Computed values

Calculations on a sheet of 1T-HfSe2 (P-3m1) (3 layers) with WC yield an IP of 5.51 eV.
With revPBE, we obtain for the (11-20) facet of calcium carbodiimide (R-3m) (5.6 Å thick) an IP of 3.91 eV.
With DFT-LDA, we obtain for Ni2TlS2 (I4/mmm) an average DOS within approximately ±0.4 eV of the Fermi level of 0.930 states/eV per atom.
Measurements on Li2O (Fm-3m) find a volume of 8.23 Å³/atom (diffraction). With PBE+D3(BJ), we obtain for Li2O (Fm-3m) a cell volume per atom of 8.0 A^3/atom.
With PET-OMAD-S (machine-learned potential), we obtain for the (010) facet of CGeSi4 (Imm2) (7.3 Å thick) a γ_surf of 1.32 J/m^2.
With LDA (VWN), we obtain for 1T-chromium ditelluride an average DOS within approximately ±0.2 eV of the Fermi level of 0.531 states/eV per atom, an average Fermi velocity of 4.904 10⁵ m/s, a spin polarisation near the Fermi level of 53.08 % and a maximum spin magnetic moment on a single atom of 2.593 μB.
Calculations on BiBr6Sb (C2) with DFT-LDA yield an enthalpy of formation of -1.05 eV per atom.
With DFT-LDA, we obtain for the (010) surface of HfZrH4 (C2/m) (3.5 Å film) an electron work function of 3.19 eV.